orthorhombic CdZnSeTe [Pmm2, no. 25] / SevenNet-l3i5+D3(BJ) (machine-learned potential) / atomic volume: 28.3 Å^3/atom
trigonal NbTa<sub>2</sub>C<sub>2</sub>Si [P-3m1, no. 164], in the unit cell of ZrTa<sub>2</sub>C<sub>2</sub>Si / GGA-PBE / density of states N(E) averaged over approximately E<sub>F</sub> ± 0.2 eV: 0.582 states/eV per atom
Ba2ZrPbO6 [P4/mmm] / GGA-PBE / atomic volume: 15.6 Å^3/atom
orthorhombic Ba<sub>4</sub>AlFeNb<sub>2</sub>O<sub>12</sub> [Amm2, no. 38], [010] axis strained uniaxially by +3% / r²SCAN / highest spin moment of any atom: 4.080 μB
L12 ScPd3 [Pm-3m] / DFT-LDA / atomic volume: 14.9 Å^3/atom; vs measured: volume 15.63 Å³/atom (diffraction)
CuPt-ordered InGaP<sub>2</sub> [R3m, no. 160] / LAK / calculated E<sub>g</sub>: 1.60 eV; vs measured: band gap 1.8 eV (CuPt-ordered, 298 K, spontaneously ordered sample, approximate value)
orthorhombic Hf<sub>2</sub>ZrTiO<sub>8</sub> [C222, no. 21] / PW91 / calculated minimum vertical band gap: 2.996 eV
wurtzite gallium nitride [P6<sub>3</sub>mc, no. 186], +2% strain along [1-100], no Poisson relaxation / GGA-PBE / static dielectric constant κ: 11.3; vs measured: unstrained GaN (hexagonal, P63mc): static permittivity 9 (298 K)
rocksalt magnesium sulfide / GGA-PBEsol / bulk elastic modulus: 79 GPa; vs measured: bulk modulus 78.9 GPa
monoclinic InGaScAlO<sub>6</sub> [Cm, no. 8] / GGA-PBEsol / average electron effective mass: 0.34 mₑ
WSeTe, isolated sheet, uniaxial ε = +0.75% along the shortest lattice translation / GGA-PBEsol / nearest-neighbor distance averaged over all atoms: 2.592 angstrom / vertical distance between the top and bottom atoms: 3.483 angstrom / shortest Se–neighbor distance in the first coordination shell: 2.537 angstrom / longest Se–neighbour distance in the first coordination sphere: 2.542 angstrom / transverse in-plane strain ε<sub>trans</sub>: -0.121 %
monoclinic PdAuSn<sub>6</sub>Bi<sub>2</sub> [P2, no. 3], (100) plane strained biaxially by -2.4% / GGA-PBEsol / strain energy: 7.334 meV atom⁻¹ / average in-plane normal stress (+ tensile, − compressive): -1.826 GPa